DFT results

## La2AlSi(010) slab in Amm2, orthorhombic, 11.2 Å thin film
PBEsol+SOC results
vacuum work function: 3.13 eV

## BaIr2B2 in I4/mmm, tetragonal
r2SCAN results
lattice parameter a: 3.944 Å
cell length c: 11.45 Å
calculated density: 10.13 g/cm^3
average distance from each atom to its closest neighbor: 2.391 Å
shortest interatomic contact: 2.119 Å
lab value: a = 3.935 Å

## K2VCl3F(010) slab in Immm, orthorhombic, 4.9 Å thin film
LDA+U results
remark: not the ground state
magnetic moment: 0.43 μB/atom

## chalcopyrite copper aluminium disulphide
N12 results
calculated electronic band gap: 2.35 eV
lab value: band gap = 3.4 eV

## Ac4CoCl5(100) slab in Immm, orthorhombic, 8.0 Å thin film
vdW-DF2 results
CBM depth below vacuum: 3.15 eV

## Zr2Pd9Cu in P4/mmm, tetragonal, neutral vacant zirconium site (VZr), 24-site supercell
HSE06 results
density of electronic states g(E) within roughly 0.4 eV on either side of the Fermi level: 0.607 states/eV per atom

## VCrFeSi in F-43m, cubic, neutral silicon-on-chromium antisite (Si_Cr), 32-site supercell
PBEsol results
density of electronic states g(E) within roughly 0.4 eV on either side of the Fermi level: 0.828 states/eV per atom
maximum local spin moment: 0.001 μ_B

## Cu2SnTe3(100) slab in Imm2, orthorhombic, 4.3 Å thin film
r2SCAN+SOC results
remark: doubtful: it includes the strain energy of another functional's geometry
surface formation energy: 0.31 J/m2

## Mg3Pt2Au in P4/mmm
r2SCAN results
density of electronic states g(E) within roughly 0.4 eV on either side of the Fermi level: 0.242 states/eV per atom

## CeCr2CSi2 in P4/mmm, tetragonal, neutral silicon-on-carbon antisite (SiC), supercell size: 24 atoms, reference: pure elements
r2SCAN results
formation energy: 1.81 eV

## Ca3Pt2Ga9 in C2/m, neutral Ca-on-Pt antisite, 28-atom cell, from the pure elements
HSE06 results
remark: doubtful: it includes the strain energy of another functional's geometry
formation energy: 2.39 eV

## HfPd9Bi2 in P4/mmm, tetragonal, neutral native bismuth interstitial (Bi_i), supercell size: 24 atoms, reference: pure elements
SevenNet-l3i5 (machine-learned potential) results
remark: doubtful: the cell, or its vacuum, may be too small for this result
formation energy: 2.62 eV

## NbMo6 in C2/m, monoclinic
SCAN results
calculated electronic band gap: 0.00 eV

## CaCo2Si2N in I4/mmm, tetragonal, oxygen replacing nitrogen (ON), 1 out of 5
HSE06 results
remark: doubtful: it includes the strain energy of another functional's geometry
substitution energy E_sub: -2.36 eV

## NbWOs6 in P-3m1, trigonal
SG4 results
cell volume per atom: 14.5 Å^3/atom

## CuAuF5 in C2/c, Cl substituting for F (next to 1 Au), 1 in 20
r2SCAN+D3(BJ) results
calculated widest DOS gap near the Fermi level EF: 1.116 eV
calculated HOMO-LUMO energy gap ΔEHL: 1.116 eV

## Bi3AsSe3 in P21/m
r2SCAN+D4 results
electron effective mass: 0.25 mₑ

## WC-type zirconium monotelluride, manganese replacing zirconium (MnZr), 1 out of 18
r2SCAN+rVV10 results
substitution energy E_sub: 2.09 eV

## PtPdAg14 in Amm2, neutral Pt-on-Ag antisite (site 5 of 7), 32-atom cell
r2SCAN+SOC results
density of electronic states g(E) within roughly 0.4 eV on either side of the Fermi level: 0.334 states/eV per atom

## Al5P4Sb in Cm, monoclinic, neutral vacant aluminum site (VAl) (site 3 of 5), 50-site supercell
r2SCAN+D3(BJ)-ATM results
net μ_spin per cell: 1 μ_B
maximum local spin moment: 0.148 μ_B

## cobalt distannide(100) slab in I4/mcm, tetragonal, 12.6 Å thin film
r2SCAN+rVV10 results
surface formation energy: 1.11 J/m2

## MnCo2Ge in Fm-3m, cubic, arsenic replacing cobalt (AsCo), dopant: As, 6.25%
PBEsol results
density of electronic states g(E) within roughly 0.4 eV on either side of the Fermi level: 0.453 states/eV per atom
spin polarization near EF: 35.22 %
net μ_spin per cell: 40 μ_B
maximum local spin moment: 3.039 μ_B

## Ca2AuCu3Ge4 in P-4m2, neutral Au-on-Ge antisite (site 1 of 3), 30-atom cell
LDA results
density of electronic states g(E) within roughly 0.4 eV on either side of the Fermi level: 0.392 states/eV per atom

## InGaP2(010) slab in Cm, monoclinic, 6.0 Å thin film
r2SCAN results
surface formation energy: 0.83 J/m2

## HfNbTi3C5 in I4mm, tetragonal, zirconium replacing hafnium (ZrHf), 1 out of 5
r2SCAN+rVV10 results
substitution energy E_sub: 0.33 eV

## CaLaO4 in Cm, monoclinic
LDA results
density of electronic states g(E) within roughly 0.2 eV on either side of the Fermi level: 0.993 states/eV per atom

## MnCoPt6 in P4/mmm, tetragonal, neutral cobalt-on-platinum antisite (CoPt) (next to 4 Co and 8 Pt), supercell size: 32 atoms, reference: pure elements
PBEsol results
remark: not the ground state
formation energy: 0.09 eV

## Ag4SnSb in P4/mmm, tetragonal
vdW-DF3-opt1 results
density of electronic states g(E) within roughly 0.2 eV on either side of the Fermi level: 0.354 states/eV per atom

## Ta4Ir4Al7Pb in C2/m, monoclinic, distant dopant pair
PBEsol results
remark: doubtful
defect–defect interaction energy (negative if attractive): -0.010 eV

## V6RhPt in Pm-3, Fe substituting for Rh, 1 in 4
HSE06 results
density of electronic states g(E) within roughly 0.4 eV on either side of the Fermi level: 0.667 states/eV per atom

## Nb2Rh9Zn in P4/mmm, tetragonal, titanium replacing niobium (TiNb), dopant: Ti, 12.5%
HSEsol results
density of electronic states g(E) within roughly 0.4 eV on either side of the Fermi level: 0.503 states/eV per atom

## Na2ScO6I in R-3, rhombohedral
r2SCAN results
lattice parameter a: 5.480 Å
cell length c: 13.44 Å
calculated density: 4.474 g/cm^3
average distance from each atom to its closest neighbor: 1.987 Å
shortest interatomic contact: 1.870 Å